DFT results

When Bi<sub>2</sub>Sb<sub>2</sub>Se<sub>3</sub>Te<sub>3</sub> in C2/m is calculated with PBE+D3(BJ), the cell volume per atom is 29.9 Å^3/atom.

When ThCr2Si2-type BaRh<sub>2</sub>As<sub>2</sub> in I4/mmm is calculated with LDA, the cell volume per atom is 20.4 Å^3/atom.

When GeSiO4 in P21 is calculated with MACE-MPA-0 (machine-learned potential), the cell volume per atom is 15.9 Å^3/atom.

When ordered Si<sub>0.25</sub>Ge<sub>0.75</sub> in P-4m2 is calculated with PET-OMAD-S (machine-learned potential), the cell volume per atom is 22.0 Å^3/atom.

We ran MACE-MPA-0 (machine-learned potential) on HfSiO<sub>4</sub> in P2<sub>1</sub>/m and found that its cell volume per atom is 10.9 Å^3/atom. When HfSiO4 (I41/amd) is measured, the volume is 10.73 Å³/atom (diffraction).

When Ga2NAs in R3m is calculated with PET-MAD-S 1.6 (machine-learned potential), the cell volume per atom is 16.7 Å^3/atom.

We ran PBEsol on hexagonal WO<sub>3</sub> in P6/mmm and found that its cell volume per atom is 15.0 Å^3/atom. Measurements on it find a volume of 14.99 Å³/atom (diffraction).

When Na<sub>2</sub>CoSnO<sub>4</sub> in C2/m is calculated with PBE, the cell volume per atom is 11.8 Å^3/atom.

We ran r2SCAN on ordered Ga<sub>0.6</sub>Al<sub>0.4</sub>Sb in Imm2 and found that its cell volume per atom is 29.1 Å^3/atom.

When Li<sub>5</sub>ReO<sub>6</sub> in C2/m is calculated with SevenNet-0 (machine-learned potential), the cell volume per atom is 9.0 Å^3/atom. When Li5ReO6 (C2/m) is measured, the volume is 8.70 Å³/atom (diffraction).

We ran PBE on BaCaF4 in R-3m and found that its cell volume per atom is 16.9 Å^3/atom.

When cubic BaSnO3 in Pm-3m is calculated with r2SCAN+D3(BJ), the cell volume per atom is 14.1 Å^3/atom. Experiment gives it a volume of 13.87 Å³/atom (diffraction).

We ran PBE on ordered NiGe<sub>0.5</sub>Si<sub>0.5</sub> in P2<sub>1</sub>/m and found that its cell volume per atom is 13.0 Å^3/atom.

When BaCaAl2Ga6 in C222 is calculated with MACE-MPA-0 (machine-learned potential), the cell volume per atom is 21.9 Å^3/atom.

We ran PBE on BaSrZr<sub>2</sub>O<sub>6</sub> in Fm-3m and found that its cell volume per atom is 14.8 Å^3/atom.

When Zr<sub>2</sub>CN in P4/mmm is calculated with rev-vdW-DF2, the cell volume per atom is 12.5 Å^3/atom.